Computed values

Crystal, Symmetry, Case, expt., Theory, Remark, top zone-centre optical mode [1/cm]
Hf2Ag, I4/mmm, +3% biaxial strain in the (001) plane, -, LDA, "doubtful: differences from other cells or methods may come from unequal k-meshes, smearings or other settings; without LO-TO splitting", 162
NiCu2, "I4/mmm, no. 139", "+1.6% biaxial strain in the (001) plane, other dimensions held", -, MEAM (force field), without LO-TO splitting, 228
Ti2MoN3, "P-3m1, no. 164", -, -, SevenNet-0 (machine-learned potential), without LO-TO splitting, 485
CdSiBi2, "P-4m2, no. 115", -, -, PET-MAD-S 1.6 (machine-learned potential), without LO-TO splitting, 246
hcp Mg, -, -2.4% biaxial strain in the (11-20) plane, "unstrained Mg (hcp, P63/mmc): highest zone-centre phonon = 7.23 THz (290 K, Γ3+ mode, from force-constant fit to measured phonon data)", PBE, without LO-TO splitting, 262
BN, "Fmm2, no. 42", +2.4% biaxial strain in the (010) plane, "unstrained BN (hexagonal, AA' stacking, P63/mmc): highest zone-centre phonon = 1367 cm⁻¹ (infrared spectroscopy)", GFN1-xTB (tight binding), without LO-TO splitting, 1118
DyTiSi, P4/nmm, -, -, MACE-MPA-0 (machine-learned potential), without LO-TO splitting, 289
Co2NBr, "P3m1, no. 156", -, -, PET-OMat-S (machine-learned potential), without LO-TO splitting, 567
InGaSb2, P3m1, -, -, PET-OMAD-S (machine-learned potential), without LO-TO splitting, 197
ordered Mg0.5Cd0.5Cl2, -, sheet, -, PBE+D3(BJ), doubtful; without LO-TO splitting, 378
Cs2BaSi4, "Ima2, no. 46", -, -, PET-OMat-S (machine-learned potential), without LO-TO splitting, 483
RuFe2Ni, "P4/mmm, no. 123", -, -, PBEsol, without LO-TO splitting, 245